GGA-PBEsol run on RhCo2Ni in Pmm2, +1.2% uniaxial strain parallel to [010] finished: net magnetization = 1.2 Bohr magnetons per atom
DFT-LDA run on WS2 in Pa-3, at a pressure of 0.5 GPa finished: near-Fermi-level density of states (DOS, window half-width ≈ 0.4 eV) = 1.024 states/eV per atom
GGA-PBE run on InBiSb4Se6Te3, 2D sheet, under an in-plane biaxial strain of +2.4% finished: electron effective mass m* = 0.26 mₑ
DFT-LDA run on Pb5SnS3Se3 in Cm finished: V/N = 26 Å^3/atom
r²SCAN run on LaAlO3 in P3m1 finished: V/N = 14 Å^3/atom [lab value: LaAlO3 (Pm-3m): volume 11.11 Å³/atom (diffraction)]
CHGNet 0.3.0 (machine-learned potential) run on Cu2ZnO4 in I41/amd, +1% biaxial strain in the (110) plane finished: V/N = 12 Å^3/atom
GGA-PBEsol run on Pb2Ti2P3F3 in Pmmm, biaxially strained by -1.5% in the (001) plane finished: longest Pb–neighbour distance in the first coordination sphere = 3.112 angstrom, lattice strain perpendicular to the (001) planes = 1.015 %
PET-OMat-S (machine-learned potential) run on PbHgTe2 in R-3m (remark: without LO-TO splitting) finished: top zone-centre optical mode = 101 cm-1
MACE-MPA-0 (machine-learned potential) run on Pd3Au3Sb2 in R-3m finished: V/N = 19 Å^3/atom
DFT-LDA run on PrAlGe in I4_1md finished: length of lattice vector a = 4.155 angstrom, cell parameter along the c axis = 14.58 angstrom, D_calc = 6.349 g cm⁻³, average nearest-neighbor distance = 2.665 angstrom [lab value: a = 4.253, c = 14.641 Å (diffraction)]
MACE-MPA-0 (machine-learned potential) run on CuZn2O3 in P3m1 finished: V/N = 12 Å^3/atom
PET-OMat-S (machine-learned potential) run on NbCr2C3 in P-62m, at a pressure of 10 GPa finished: V/N = 9 Å^3/atom
GGA-PBEsol run on ordered CdSe0.5Te0.5 in P3m1 finished: V/N = 31 Å^3/atom
PET-OMAD-S (machine-learned potential) run on Ge3Hf3N8 in P-6 finished: formation enthalpy = -0.8 eV atom⁻¹
GGA-PBE run on Ge3C in P-3m1 finished: V/N = 18 Å^3/atom
PBE+D3(BJ) run on HfSnS2Te2 in P3m1, biaxially strained by +1% in the (0001) plane finished: near-Fermi-level density of states (DOS, window half-width ≈ 0.2 eV) = 0.262 states/eV per atom, strain energy per atom = 1.379 meV atom⁻¹, direction-averaged in-plane stress σip (positive for tension) = 0.977 GPa
GGA-PBE run on YInSi2O7 in C2 finished: hole effective mass mh* harmonically averaged over directions = 2.551 mₑ
PBE0 run on Cd2AsI in R3m finished: computed energy gap = 1.1 eV
HSE06@PBE run on Cs2HgBr4 in P2_1, using the Cs2HgI4 cell parameters finished: computed energy gap = 3.9 eV
GGA-PBEsol run on AuBiNb2O6 in Pmm2 finished: D_calc = 8.798 g cm⁻³, average nearest-neighbor distance = 2.062 angstrom, length of lattice vector a = 3.672 angstrom, unit-cell parameter b = 7.600 angstrom, cell parameter along the c axis = 4.652 angstrom, mean distance between the niobium site and the 5 closest atoms = 1.990 angstrom
GGA-PBE run on CuFe2Sn2 in Pmma finished: highest spin moment of any atom = 2.060 μ_B
GGA-PBEsol run on Pb6S5Se in C2/m, +1.5% biaxial strain in the (100) plane finished: V/N = 27 Å^3/atom
MS2 run on TiSn2GeO8 in P-1 (remark: doubtful: it includes the strain energy of another functional's geometry) finished: formation enthalpy = -2.1 eV atom⁻¹
PET-OMat-S (machine-learned potential) run on ordered PtSi0.5Ge0.5 in Pmc2_1 finished: V/N = 16 Å^3/atom